First-principles data

According to DFT-r2SCAN, Fe1 Sc2 Si1 Sn1 in C2/m has a V/N of 18.6 A^3/atom.
According to DFT-r2SCAN, N2 S1 Ti3 in P6₃/mmc has a V/N of 11.1 A^3/atom.
At the r2SCAN+U level, BiCu2O4 in Fddd shows a V/N of 11.9 A^3/atom.
At the DFT-r2SCAN level, Cu2 F6 K1 Tl1 in Fm3̄m shows a V/N of 13.3 A^3/atom.
According to r2SCAN+rVV10, Br1 Cl6 K1 Tc1 in C2 has a V/N of 30.0 A^3/atom.
At the DFT-r2SCAN level, Ca2 La1 Zn4 in Immm shows a V/N of 24.8 A^3/atom.
According to r2SCAN+rVV10, Np1 Rb3 S8 Tb3 in R3̄m has a V/N of 28.9 A^3/atom.
According to DFT-r2SCAN, Ge2SbO6 in C2/c has a V/N of 14.0 A^3/atom.
At the DFT-r2SCAN level, YMgPd2 in P4/mmm shows a V/N of 18.7 A^3/atom.
At the DFT-r2SCAN level, Y4RuIn3 in P4/mmm shows a V/N of 24.7 A^3/atom.
At the DFT-r2SCAN level, Ag1 Ba2 Na1 O4 in P4/mmm shows a V/N of 16.7 A^3/atom.
At the r2SCAN+U+rVV10 level, PuVCl5 in P21/m shows a V/N of 25.7 A^3/atom.
At the DFT-r2SCAN level, Co1 Fe1 Ge4 Y2 in Amm2 shows a V/N of 18.0 A^3/atom.
At the DFT-r2SCAN level, Ag3 Au2 Sc3 in P6̄2m shows a V/N of 19.6 A^3/atom.
Measurements on CaCoP2O7 (P-1) find a volume of 11.65 Å³/atom (diffraction). According to r2SCAN+U, CaCoP2O7 in P-1 has a V/N of 11.4 A^3/atom.
According to DFT-r2SCAN, As1 Pd1 Sr1 in P6̄m2 has a V/N of 23.7 A^3/atom.